DFT results

## sodium bismuth sulfide (NaBiS₂) [#166]
r2SCAN results
calculated VBM–CBM gap: 1.79 eV
experiment: NaBiS2 (alloy, Fm-3m): band gap = 1.4 eV (nanostructure, optical absorption)